| crystal | space group | system | method | remark | result | experimental value |
|---|---|---|---|---|---|---|
| tetragonal scheelite BiVO4 | I41/a | - | PBEsol | without LO-TO splitting | highest zone-center phonon frequency 809 cm-1 | BiVO4 (C2/c): highest zone-centre phonon 831 cm⁻¹ (295 K, Raman scattering) |
| K2SrSnTe4 | I-42m | uniaxial strain ∥ [100]: +1.5%, transverse dimensions constant | PBEsol | without LO-TO splitting | highest zone-center phonon frequency 174 cm-1 | - |
| VSiC2 | Pmn21 | - | MACE-MPA-0 (machine-learned potential) | without LO-TO splitting | highest zone-center phonon frequency 620 cm-1 | - |
| hexagonal HgO | - | uniaxial strain ∥ [0001]: +1.6% | B3PW91 | - | calculated smallest direct gap 3.145 eV | - |